DFT results

crystal & symmetry & system & theory & computed widest gap near the Fermi level [eV] & computed gap between filled and empty levels [eV] & measured \\
\hline
ordered BaZr0.5Ti0.5O3 & Fm-3m & neutral antisite Ba on the Ti sublattice, 40 atoms/cell & HSE06 hybrid DFT & 3.878 & 3.878 & undoped BaZr0.5Ti0.5O3 (alloy, Pm-3m): band gap 3.3 eV (diffuse reflectance) \\